Computed values

orthorhombic GeNi (#62), -1% biaxial strain in the (001) plane / PET-OMAD-S (machine-learned potential) / strain energy per atom: 1.620 meV per atom / mean biaxial stress (tension positive): -2.006 GPa
cubic InO6Sr2W (#225) / PET-OMat-S (machine-learned potential) / volume per atom: 14.1 Å3/atom
Ta4IrRhAl6 (P-3m1) / PET-OMAD-S (machine-learned potential) (remark: without LO-TO splitting) / highest optical phonon frequency at Γ: 530 cm-1
orthorhombic CoNi2PtSi5 (#44), +4.5% biaxial strain in the (001) plane / r²SCAN / volume per atom: 13.7 Å3/atom
tetragonal CoGeLa (#129), -1.5% biaxial strain in the (001) plane / GGA-PBEsol / unit-cell parameter a: 4.068 Å / c lattice constant: 7.101 Å / ρ: 7.644 g/cm3 / mean distance to the closest neighbouring atom: 2.588 Å / shortest Co–neighbor distance in the first coordination shell: 2.380 Å / longest Co bond length in the first coordination shell: 2.380 Å; vs experiment: unstrained CoGeLa (P4/nmm): a = 4.194, c = 7.028 Å (diffraction)
hexagonal Ni7Ta (#187) / HSE (remark: doubtful: a missing or small moment may come from starting with too little spin, or none) / ΔH_f: 0.02 eV per atom
tetragonal GaLaNPt (#129) / GGA-PBEsol / DOS near E_F (about ±0.2 eV): 0.320 states/eV per atom
trigonal Al4Ga3InN8 (#156), at 3 GPa / SevenNet-0 (machine-learned potential) / volume per atom: 11.5 Å3/atom